WC predicts that a (10-11)-oriented corundum-type In2S3 surface (11.0 Å film) has an EA of 5.5 eV.
HSE06@PBE predicts that a (11-20)-oriented wurtzite MgSe surface (4.2 Å film) has an EA of 3.0 eV.
HSE06@PBE predicts that a two-dimensional structure of In2SeTe (R3m, No. 160) (1 layer) (remark: doubtful) has an EA of 3.9 eV.
PBE0@PBE gives a two-dimensional structure of SSeZr (P-3m1, No. 164) (2 layers) an EA of 4.5 eV.
LDA predicts that a sheet of 1T-HfS2 (P-3m1) (1 layer) has an EA of 5.4 eV.
r²SCAN gives a film with its surfaces parallel to the (010) planes of ClKO3 (about 8 Å thick, with Se for the outermost O) an EA of 3.3 eV.
PBEsol predicts that a (11-20)-oriented C2K2Pt surface (P-3m1, No. 164) (10.2 Å film) has an EA of 1.8 eV.
Experimentally, GaP (cubic, F-43m) has an electron affinity of 3.8 eV. PBE+D3(BJ) gives a (11-20)-oriented GaP surface (R-3m, No. 166) (5.8 Å film) an EA of 4.8 eV.
r²SCAN predicts that a (100)-oriented AlGaInSb3 surface (Imm2, No. 44) (11.1 Å film) has an EA of 4.1 eV.
HSE06@PBE gives the (11-20) surface of Al2BAs3 (P3m1) (5.7 Å film) (remark: doubtful: the step to a band edge, which was taken from another method's bands, may not hold here) an EA of 4.2 eV.
HSE06@PBE gives a two-dimensional structure of S3Sb2 (C2/m, No. 12) (3 layers) an EA of 4.7 eV.
Measurements on the (100) surface of Ga2O3 (C2/m) find an electron affinity of 4 eV (single crystal, (100) face, photoemission spectroscopy). PBE predicts that a (100)-oriented monoclinic Ga2O3 surface (17.9 Å film) has an EA of 4.7 eV.
r²SCAN predicts that a (11-20)-oriented GaInP2 surface (P3m1, No. 156) (8.0 Å film) has an EA of 3.7 eV.
BLYP gives the (110) surface of chalcopyrite CdGeAs2 (I-42d) (8.6 Å film) an EA of 4.1 eV.
PBE0@PBE predicts that a (001)-oriented I2Sr surface (Pnma, No. 62) (8.5 Å film) has an EA of 3.4 eV.
r²SCAN gives a (100)-oriented O4SiSn surface (P-421m, No. 113) (4.5 Å film) an EA of 4.9 eV.